Computed values

Calculations on tetragonal LuPt5As (P4/mmm) with OFR2 yield a V/N of 17 Å³/atom. With PET-OMat-S (machine-learned potential), we obtain for rhombohedral GaH3 (R-3c) (external pressure of 10 GPa) a V/N of 7 Å³/atom. With DD-r²SCANH, we obtain for CaV2O6 (C2/m) (+2.4% biaxial strain in the (001) plane, other dimensions held) a theoretical band gap Eg of 5.5 eV. With DFT-PBEsol, we obtain for tetragonal HfPd2In (P4/mmm) a V/N of 18 Å³/atom. With GW (G₀W₀@HSE06), we obtain for rhombohedral NaScTe2 (R-3m) a theoretical direct gap Eg,dir of 2.792 eV. Calculations on SrCa2As2 (P-3m1) with DFT-PBEsol yield a Debye characteristic temperature from elastic data of 264.2 K. In experiments on C12H6Se6 (C2/c) at ambient pressure, the volume is 16.01 Å³/atom (295 K, diffraction). Calculations on monoclinic C12H6Se6 (C2/c) (external pressure of 4 GPa) with HSE06+D3(BJ) (remark: doubtful: the cell isn't fully relaxed) yield a V/N of 12 Å³/atom. Calculations on cubic La3CdO (Pm-3m) with MACE-MPA-0 (machine-learned potential) yield a wavenumber of the lowest-lying optical phonon at the Brillouin zone centre (negative if imaginary) of 39.68 cm-1. With hybrid DFT (HSE06), we obtain for rhombohedral Hf2Pb2C (R-3m) a density of states N(E) averaged over approximately EF ± 0.2 eV of 0.567 states/eV per atom. With DFT-PBEsol, we obtain for monoclinic In3Ga2AlP6 (Pm) (external pressure of 1.5 GPa) a theoretical direct gap Eg,dir of 1.198 eV. Calculations on orthorhombic HHgOF (Pmn2_1) with DFT (LDA) yield a theoretical band gap Eg of 0.4 eV. With DD-r²SCANH, we obtain for tetragonal Sn3Pb5O8 (I4mm) a reflectance (589 nm) of 18.78 %, a n at 589 nm of 2.530, a 589 nm extinction coefficient of 0.010, a n at 193 nm of 1.705 and a 193 nm extinction coefficient of 1.616. Calculations on orthorhombic Ti5In3 (Cmmm) with DFT-PBEsol yield a Debye characteristic temperature from elastic data of 334.9 K. Calculations on monoclinic Ti2WAl2 (C2/m) with optB88-vdW yield a density of states N(E) averaged over approximately EF ± 0.2 eV of 0.718 states/eV per atom. With MS-PBEl, we obtain for trigonal Ni2Cu4Al9 (P-3m1) a V/N of 14 Å³/atom. Calculations on La2IrO5 (I4/m) (+1.6% biaxial strain in the (100) plane) with MACE-MPA-0 (machine-learned potential) yield a strain-induced change in total energy of 3.875 meV/atom and a ⟨σ∥⟩ (tension positive) of 2.509 GPa. Calculations on hexagonal Fe3In (P6_3/mmc) with DFT-PBEsol yield a V/N of 13 Å³/atom. Calculations on orthorhombic CaPb2Te3 (Immm) (uniaxial [010] strain of +1%) with TASK (remark: doubtful) yield an electron effective mass m* of 0.19 m0. With B1WC, we obtain for trigonal PbZnTe2 (P3m1) a theoretical band gap Eg of 1.3 eV. With DFT (r2SCAN), we obtain for InYO2 (Cccm) a density of states N(E) averaged over approximately EF ± 0.2 eV of 0.068 states/eV per atom. Calculations on trigonal Ir2CoPtSi2 (P3m1) with rev-vdW-DF2 (remark: doubtful: it includes the strain energy of another functional's geometry) yield a formation energy per atom of -0.4 eV per atom. With DFT (r2SCAN), we obtain for monoclinic TiRh2Al5 (P2/m) a V/N of 15 Å³/atom. With PET-OMAD-S (machine-learned potential), we obtain for orthorhombic ordered HfSi0.5Ge0.5 (Pmmm) a formation energy per atom of -0.5 eV per atom. Calculations on monoclinic TiVO4 (C2/m) with r²SCAN-L (remark: doubtful: it includes the strain energy of another functional's geometry) yield a formation energy per atom of -2.9 eV per atom.